Calculated properties

## Sr2AsCl (R-3m)
AFQMC results
atomisation energy per atom: 3.816 eV/atom

## Zr3NO (R-3)
MACE-MPA-0 (machine-learned potential) results
lowest optical phonon frequency at Γ (imaginary shown as negative): 129.6 cm^-1

## Pb2Cd2SnSe5 (R-3m), R-3m order with 25% unlike pairs
DFT (PBEsol) results
atomic volume: 25 A^3/atom

## CoMnF6 (R-3)
vdW-DF2 results
remark: not the ground state
atomic volume: 12 A^3/atom

## PdPtCoY4 (P2/m)
DFT-LDA results
average DOS within approximately ±0.4 eV of the Fermi level: 0.741 states/eV per atom

## hcp Mg (P63/mmc), (0001) plane strained biaxially by +1%
DFT-LDA results
remark: doubtful: the k-mesh, or the interpolation on it, may be too coarse
atomic volume: 22 A^3/atom
lab value: unstrained Mg (P63/mmc): volume = 23.79 Å³/atom (diffraction)

## Nb2Rh2AlSb (I-42d)
r2SCAN meta-GGA results
Debye temperature from elastic constants: 382.4 K

## OsBaGeO6 (P312)
HSE06 hybrid DFT results
computed E_gap: 1.4 eV